DFT results

DFT-PBEsol predicts that Hf₂ZrTiO₈ [P4̄2m, no. 111] has a calculated band gap of 3.34 eV.
PBE+D3(BJ) predicts that In₄TeSe₂S [P3m1, no. 156] (-3.6% strain along [11̄00], no Poisson relaxation) (remark: doubtful: the gap is so narrow that the bands may be crossed or inverted) has a calculated band gap of 0.06 eV.
GW (G₀W₀@PBE) gives NaMgAs [P4/nmm, no. 129] ((001) biaxial strain, ε = -1.5%) a calculated band gap of 1.74 eV.
PBE0@PBE gives CaMgF₄ [P4/mmm, no. 123] a calculated band gap of 9.14 eV.
When unstrained Ti2O3 (corundum, R-3c) is measured, the band gap is 0.2 eV (298 K). DFT (LDA) predicts that Ti2O3 [R-3c] (on the lattice of In2O3) has a calculated band gap of 0.00 eV.
In the lab, unstrained LiInO2 (tetragonal, I41/amd) shows a band gap of 4.0 eV (powder, UV-vis diffuse reflectance). PBE+D3(BJ) predicts that lithium indate [R3̄m, no. 166] (+1.5% strain along [0001], no Poisson relaxation) has a calculated band gap of 2.19 eV.
DFT-PBE predicts that tetragonal SrZrO3 [I4/mcm] (-1% uniaxial strain along [110]) has a calculated band gap of 3.67 eV.
When unstrained Mn2V2O7 (beta, monoclinic thortveitite-like, C2/m) is measured, the band gap is 1.75 eV (powder, UV-vis diffuse reflectance). DFT-PBE predicts that thortveitite-type manganese(II) pyrovanadate (uniaxial strain ∥ [100]: +1.5%) has a calculated band gap of 0.27 eV.